Task: estimate the GGA-PBE result for DyY9FeIn3 in P63/mmc.
Answer: volume per atom 28 Å^3/atom

Task: estimate the r²SCAN+SOC result for RuB in Immm.
Answer: volume per atom 10 Å^3/atom

Experimentally, ScCu (Pm-3m) has a volume of 17.26 Å³/atom (diffraction).
Task: estimate the r²SCAN result for B2 ScCu.
Answer: volume per atom 17 Å^3/atom

Q: What does GGA-PBEsol give for RuCu4Ni4 in I4/mmm?
A: The volume per atom is 11 Å^3/atom.

Task: estimate the rVV10 result for C7H3BrN4 in P21 (pressurized to 1.5 GPa) (remark: doubtful: the cell isn't fully relaxed).
Answer: volume per atom 11 Å^3/atom

Q: What does MS-B86bl give for HgZn3STe3 in R3m (+1.5% biaxial strain in the (0001) plane)?
A: The volume per atom is 29 Å^3/atom.

Q: What does PBEsol+D3(BJ) give for InGa3N4 in Pmm2?
A: The volume per atom is 12 Å^3/atom.

Task: estimate the r²SCAN-L result for AgZrNO in P4/mmm (pressurized to 10 GPa).
Answer: volume per atom 12 Å^3/atom

Task: estimate the GGA-PBEsol result for Co2BiO6 in P-31m.
Answer: volume per atom 11 Å^3/atom

Q: What does r²SCAN+D3(BJ) give for NbW3S7Se in P3m1 (-1.5% biaxial strain in the (0001) plane)?
A: The volume per atom is 18 Å^3/atom.

Q: What does HSE give for Mg6SnSiNF in F-43m?
A: The volume per atom is 16 Å^3/atom.

Task: estimate the GGA-PBEsol result for Ti2SiN in R-3m.
Answer: volume per atom 12 Å^3/atom

Experimentally, NbSe2 (P63/mmc) has a volume of 21.44 Å³/atom (diffraction).
Q: What does rVV10 give for 2H-NbSe2 in P63/mmc?
A: The volume per atom is 23 Å^3/atom.

Task: estimate the MACE-MPA-0 (machine-learned potential) result for Mo5Cr in C2/m.
Answer: volume per atom 15 Å^3/atom

Experiment gives NiF2 (P42/mnm) a volume of 11.11 Å³/atom (diffraction).
Q: What does GGA-PBEsol give for rutile NiF2 (remark: not the ground state)?
A: The volume per atom is 11 Å^3/atom.

Task: estimate the PET-OMAD-S+D3(BJ) (machine-learned potential) result for SbI2 in C2/m.
Answer: volume per atom 35 Å^3/atom

Task: estimate the GGA-PBEsol result for Mg5PrY2 in I4/mmm (pressurized to 4.5 GPa).
Answer: volume per atom 23 Å^3/atom

Q: What does GGA-PBEsol give for CoPd5 in Cmmm?
A: The volume per atom is 14 Å^3/atom.

Q: What does Stillinger-Weber (force field) give for CdHg2ZnTe4 in I-4 (biaxially strained by +0.8% in the (001) plane)?
A: The volume per atom is 33 Å^3/atom.

Task: estimate the PET-MAD-S 1.6 (machine-learned potential) result for NaHg2InS4 in Cm.
Answer: volume per atom 26 Å^3/atom

Measurements on unstrained Nb2Se (C2/m) find a volume of 18.51 Å³/atom (diffraction).
Task: estimate the r²SCAN+D3(BJ) result for Nb2Se in P4/nmm (biaxially strained by -1% in the (001) plane).
Answer: volume per atom 19 Å^3/atom

Task: estimate the r²SCAN result for Cd2Mg3S3Se2 in Imm2 (biaxially strained by +1.6% in the (010) plane).
Answer: volume per atom 25 Å^3/atom

Q: What does PET-OMat-S (machine-learned potential) give for UNi2P2 in I4/mmm (+2.25% uniaxial strain along [110])?
A: The volume per atom is 14 Å^3/atom.

As measured, InSb (F-43m) at ambient pressure has a volume of 33.85 Å³/atom (diffraction).
Q: What does HSE give for rock-salt InSb in Fm-3m (pressurized to 1 GPa)?
A: The volume per atom is 27 Å^3/atom.

Q: What does r²SCAN give for Au8Zn2Ga in C2/m?
A: The volume per atom is 17 Å^3/atom.

Task: estimate the PET-MAD-S 1.6 (machine-learned potential) result for As3InS6 in Cmc21.
Answer: volume per atom 26 Å^3/atom

When unstrained TiCr2 (P63/mmc) is measured, the volume is 14.05 Å³/atom (diffraction).
Q: What does r²SCAN give for TiCr2 in Fd-3m (-2.4% [111] uniaxial strain)?
A: The volume per atom is 13 Å^3/atom.

Task: estimate the LAK result for Ca4PbBi2O2 in Pmm2.
Answer: volume per atom 26 Å^3/atom

Task: estimate the HSE result for Pb2Zr3O8 in C2/m (biaxially strained by +1% in the (010) plane).
Answer: volume per atom 17 Å^3/atom

Q: What does GGA-PBEsol give for RhPt2AlGa in Cmmm (biaxially strained by +1.2% in the (100) plane)?
A: The volume per atom is 15 Å^3/atom.

Q: What does HSE give for α-Mg2C3?
A: The volume per atom is 13 Å^3/atom.

Task: estimate the SevenNet-l3i5 (machine-learned potential) result for La3Ni2N6 in I4/mmm (pressurized to 3 GPa).
Answer: volume per atom 13 Å^3/atom